Computed values

We ran PBEsol on ZnBa2SeO6 (Fm-3m) (uniaxial strain ε = +2.4% along [001]) and found that its calculated VBM–CBM gap is 0.00 eV.
We ran r2SCAN+D3(BJ) on C2Cl3N (P2_1/c) (P = 1.5 GPa) and found that its calculated VBM–CBM gap is 4.63 eV.
We ran TM on Ni2CeP2 (I4/mmm) and found that its calculated VBM–CBM gap is 0.00 eV.
When ordered GaP0.5As0.375Sb0.125 (P3m1) is calculated with r2SCANh, the calculated VBM–CBM gap is 0.58 eV.
When ordered Hf0.25Zr0.75Sb0.5As0.5 (P3m1) is calculated with r2SCAN-L, the calculated VBM–CBM gap is 0.00 eV.
Experimentally, RuSi (P213) has a band gap of 0.26 eV (electrical transport). When RuSi (P6_3/mmc) is calculated with HSE06, the calculated VBM–CBM gap is 0.00 eV.
We ran HSE06 on Sn2AlIn2Mg (Ibam) and found that its calculated VBM–CBM gap is 0.00 eV.
We ran HISS on Ti3Mo5 (Imm2) and found that its calculated VBM–CBM gap is 0.00 eV.
We ran LDA on ZnPd2Ag (Fm-3m) and found that its calculated VBM–CBM gap is 0.00 eV.
When RhKCs2F6 (Fm-3m) is calculated with TPSSh, the calculated VBM–CBM gap is 3.77 eV.
When OsS2Cl12 (C2/m) is calculated with HISS, the calculated VBM–CBM gap is 2.00 eV.
When BiScO3 (Pcca) is calculated with revTPSS, the calculated VBM–CBM gap is 2.38 eV.
We ran r2SCAN50 on NbZnAgO4 (I-4) and found that its calculated VBM–CBM gap is 6.97 eV.
We ran HSE06 on Cu4Co3Fe3 (P3m1) (lattice parameters set to Fe3Co3Pd4 values) and found that its calculated VBM–CBM gap is 0.00 eV.
When VS2H (R3m) (+3% [1-100] uniaxial strain, lateral dimensions fixed) is calculated with GW (G0W0 from HSE06), the calculated VBM–CBM gap is 1.90 eV.
We ran PBEsol on AgNiPt4 (P4/mmm) (magnetic moments reversed on every other (100) plane) and found that its calculated VBM–CBM gap is 0.00 eV.
We ran HSE06 on Ga2MgSiAs4 (Aem2) and found that its calculated VBM–CBM gap is 1.08 eV.
When La2FeZnO6 (R-3) is calculated with HSE06 (remark: doubtful: the run may have ended in a false, metastable or unconverged electronic or spin state), the calculated VBM–CBM gap is 2.09 eV.
In the lab, unstrained CdS (zincblende, F-43m) shows a band gap of 2.4 eV (300 K, direct). We ran HSE06 on zinc-blende CdS (F-43m) (+1% uniaxial strain along [110]) and found that its calculated VBM–CBM gap is 2.06 eV.
In experiments on Ar (Fm-3m), the band gap is 14.2 eV (exciton series limit in absorption and reflection). When fcc Ar (Fm-3m) is calculated with PBE0-1/3, the calculated VBM–CBM gap is 11.75 eV.
We ran LDA on stannite ZnAg2GeSe4 and found that its calculated VBM–CBM gap is 0.00 eV.
We ran TASK on MgB2O4 (I4/m) and found that its calculated VBM–CBM gap is 8.12 eV.
When NbAu2Se (R-3m) is calculated with rVV10, the calculated VBM–CBM gap is 0.00 eV.
We ran OFR2 on MnCu4In (F-43m) (spins parallel) and found that its calculated VBM–CBM gap is 0.00 eV.